Calculated properties

In experiments on Si3N4 (amorphous), the band gap is 5.0 eV (stoichiometric).
Task: estimate the HSE06@PBE result for beta-Si3N4 (#176).
Answer: computed band gap 5.84 eV

Q: What does HSEsol give for a 2D form of monoclinic Sn3S2Se4 (#8) (2 ML)?
A: The computed smallest direct gap is 1.326 eV.

Task: estimate the rSCAN result for a 2D form of Sn2Ta2Se5S3 (remark: doubtful).
Answer: work function 5.37 eV

Q: What does r2SCAN give for As substituting for Sb (next to 3 Al and 1 In) in InAlSb2 (R3m) (1 in 14)?
A: The computed widest gap near the Fermi level is 0.753 eV and the computed gap between filled and empty levels is 0.753 eV.

Q: What does r2SCAN give for B substituting for C in ScTaC2 (R-3m) (1 in 14)?
A: The substitution energy is 1.38 eV.

Q: What does LDA give for rhombohedral Sb(0001) surface (#166) (18.4 Å thick film)?
A: The surface energy is 0.36 J/m².

Q: What does PET-OMAD-S (machine-learned potential) give for the (11-20) surface of In2GaSb3 (P3m1) (6.8 Å film)?
A: The surface energy is 0.44 J/m².

Task: estimate the LDA result for rhombohedral GeIn2Te4 (#166).
Answer: energy of formation -0.21 eV per atom

Task: estimate the AM05 result for rhombohedral ZnCdSe2(11-20) surface (#160) (8.3 Å thick film) (remark: doubtful: it includes the strain energy of another functional's geometry).
Answer: surface energy 0.30 J/m²

Q: What does PET-OMAD-S (machine-learned potential) give for neutral Ag on the Pd site (Ag_Pd) in orthorhombic PdAg2O2 (#71) (35-site supercell, all Δμ = 0 relative to the elemental phases)?
A: The defect formation energy is 0.53 eV.

Q: What does PBEsol give for orthorhombic NiCoGeSi(110) surface (#25) (4.4 Å thick film)?
A: The density of states within about 0.2 eV of the Fermi level is 0.944 states/eV per atom.

When bulk SrTiO3 (perovskite, I4/mcm) is measured, the band gap is 3.26 eV (single crystal, 3 K, optical absorption).
Q: What does PBE give for the (100) surface of tetragonal SrTiO3 (I4/mcm) (5.6 Å film)?
A: The computed smallest direct gap is 3.102 eV.

Task: estimate the PBEsol result for tetragonal Ru4GeP (#99).
Answer: volume 13.9 Å³ per atom

Task: estimate the r2SCAN result for a thin film exposing the (111) face of Ag2O (about 11 Å thick, with selenium in place of the outermost oxygen).
Answer: computed smallest direct gap 0.880 eV

Task: estimate the PBE result for rhombohedral SnPbSTe(11-20) surface (#160) (4.4 Å thick film).
Answer: ionization potential 4.71 eV

Task: estimate the PBEsol result for InGaAl2P4 (Pm) (remark: doubtful: it includes the strain energy of another functional's geometry).
Answer: energy of formation -0.42 eV per atom

Task: estimate the PBE result for cubic NbTa3C4 (#221).
Answer: density of states within about 0.4 eV of the Fermi level 0.333 states/eV per atom, highest zone-centre vibration of the computed cell 598.4 cm⁻¹ and energy of mixing from TaC and NbC in the Fm-3m structure -1.595 meV/atom

Q: What does PBE give for orthorhombic Au4BrCl3 (#44)?
A: The mean electron mass is 1.20 electron masses.

Task: estimate the PBE result for the (11-20) surface of CoAuAl3 (P3m1) (4.1 Å film).
Answer: density of states within about 0.2 eV of the Fermi level 0.643 states/eV per atom

Q: What does r2SCAN give for rhombohedral AlGa4N3P2(11-20) surface (#160) (3.4 Å thick film)?
A: The electron affinity is 3.28 eV.

Q: What does PBEsol give for neutral Zr on the W site (Zr_W) in trigonal WZrC (#156) (27-site supercell, all Δμ = 0 relative to the elemental phases) (remark: doubtful: it includes the strain energy of another functional's geometry)?
A: The defect formation energy is -0.81 eV.

Q: What does PBEsol give for monoclinic CdZn3MgO5 (#8)?
A: The hole mass (harmonic mean over directions) is 0.429 m_e and the energy of mixing from MgZn4O5 and MgCd4O5 in the Cm structure is 7.325 meV/atom.

Q: What does r2SCAN give for tetragonal PtAg (#123)?
A: The volume is 16.2 Å³ per atom.

Q: What does PET-OMAD-S (machine-learned potential) give for a Cd substitutional on Zn (Cd_Zn) (next to 4 S) in tetragonal Zn2SSe (#115) (1-in-16 replacement)?
A: The substitution energy is 0.43 eV.

Task: estimate the r2SCAN result for antifluorite Na2S(111) surface (15.1 Å thick film).
Answer: electron affinity 1.19 eV

Q: What does PBE give for orthorhombic Hf5Ta3Si8 (#25)?
A: The density is 10.03 g/cm³, the mean distance to the nearest neighbour is 2.647 Å, the lattice constant a is 3.765 Å, the lattice constant b is 7.432 Å, the lattice constant c is 9.825 Å and the mean distance from Hf to its 12 nearest neighbours is 2.989 Å.

Q: What does LDA give for the (100) surface of KNi2Se2 (I4/mmm) (7.7 Å film)?
A: The work function is 4.05 eV.

Q: What does PET-OMat-S (machine-learned potential) give for tetragonal Si3Ge (#115)?
A: The energy of mixing from Ge and Si in the Fd-3m structure is 15.22 meV/atom.

Task: estimate the revPBE result for orthorhombic Na3PN2O6(010) surface (#44) (15.7 Å thick film) (remark: doubtful: it includes the strain energy of another functional's geometry).
Answer: surface energy 0.16 J/m²

Task: estimate the vdW-DF-cx result for tetragonal Y3LaO4I4 (#107).
Answer: energy of mixing from LaOI and YOI in the P4/nmm structure 13.60 meV/atom

Q: What does r2SCAN give for monoclinic Cu2GeSe3(010) surface (#9) (11.9 Å thick film)?
A: The surface energy is 0.41 J/m².

Q: What does LDA give for a Sn substitutional on Al (Sn_Al) (next to 2 Ag and 10 Al) in monoclinic Al5Ag (#12) (1-in-30 replacement)?
A: The density of states within about 0.4 eV of the Fermi level is 0.367 states/eV per atom.